Computed values

crystal	space group	method	atomic volume [Å3/atom]	measured
GaInS3	Cm	GGA-PBE	22	-
Ni2PtCo3Fe2	Fmm2	GGA-PBEsol	11	-
ordered Ge0.375Si0.625	Cm	GGA-PBE	22	-
cubic BaCl2	-	GGA-PBEsol	31	volume = 32.95 Å³/atom (diffraction)
Rh2ZnTi	P4/mmm	PET-OMAD-S (machine-learned potential)	14	-
GaP	-	GGA-PBE	21	volume = 20.24 Å³/atom (diffraction)
HfGe2SiO8	Pm	GGA-PBEsol	10	-
ordered Cs0.5Na0.5HO	Pm	SevenNet-0+D3(BJ) (machine-learned potential)	18	-
Li3InGa	R3m	RPBE	18	-
Ga6P2As3Sb	Cm	GGA-PBE	24	-
ordered Ga0.5Al0.5P	P-4m2	GFN1-xTB (tight binding)	22	-
Hg2Cd2Se2TeS	Cmm2	MACE-MPA-0+D3(BJ) (machine-learned potential)	30	-
HfSiO4	F-43m	PET-OMAD-S+D3(BJ) (machine-learned potential)	23	HfSiO4 (I41/amd): volume = 10.73 Å³/atom (diffraction)
Mg3Zn2O5	Immm	GGA-PBEsol	10	-
ordered Bi2Se2.5Te0.5	C2/m	PBE+D3(BJ)	29	-
zinc-blende GaN	-	PET-OMAD-S (machine-learned potential)	11	GaN (P63mc): volume = 11.52 Å³/atom (diffraction)